DFT results

With r2SCAN, we obtain for Pr$_{7}$AlNb$_{8}$O$_{32}$ in C2 a density of 5.90 g/cm³ and an energy above competing phases of 60 meV/atom.
Calculations on a neutral Y vacancy in YRhSi in Pnma (Y-rich) with r2SCAN yield a defect formation energy of 3.70 eV.
Calculations on Ag$_{18}$Bi$_{5}$TaSe$_{18}$ in P1 with r2SCAN+rVV10 yield an energy of formation of -0.19 eV/atom.
Calculations on NbIr in P4/mmm with r2SCAN yield an energy of formation of -0.59 eV/atom.
Calculations on LaCu$_{5}$Sn (111) in Pnma with r2SCAN yield a work function of 3.09 eV.
Calculations on inverse spinel MgIn$_{2}$S$_{4}$ (211) in Imma with r2SCAN yield a surface energy of 0.59 J/m2.
Calculations on CaZn$_{4}$O$_{5}$ in P3m1 with r2SCAN+rVV10 yield a net moment of 0.00 μB/atom.
With HSE06, we obtain for Ca$_{5}$Sb$_{2}$Te$_{2}$ in Cmce a calculated least direct gap of 1.32 eV, a calculated band gap with spin-orbit coupling of 1.13 eV, a density of 4.08 g/cm³ and an energy above competing phases of 27 meV/atom.
Calculations on MgCuSn in F-43m with r2SCAN yield a volume of 19.6 Å³/atom. Experimentally, it has a volume of 20.09 Å³/atom (diffraction).
Calculations on AcPd$_{2}$Al$_{5}$ (001) in Immm with r2SCAN yield a work function of 3.33 eV.
Calculations on Zn$_{3}$In$_{2}$S$_{6}$ in P3m1 with HSE06 yield a calculated least direct gap of 0.77 eV. Experimentally, it has a band gap of 2.8 eV (optical absorption).
Calculations on Sr$_{4}$Ta$_{2}$O$_{9}$ in P-3c1 with r2SCAN yield an energy of formation of -3.23 eV/atom.
Calculations on La7BiTa8O8N16 in Fmm2 (no spin) with HSE06 yield an energy of formation of -1.90 eV/atom.
Calculations on Li$_{3}$MnCr$_{2}$O$_{6}$ in P-1 with HSE06 yield a calculated band gap of 3.49 eV.
With r2SCAN+rVV10, we obtain for Ag$_{2}$HgSnSe$_{2}$S$_{2}$ in C2 a volume of 25.7 Å³/atom.
With r2SCAN, we obtain for AgAl$_{5}$S$_{8}$ in F-43m a volume of 18.5 Å³/atom.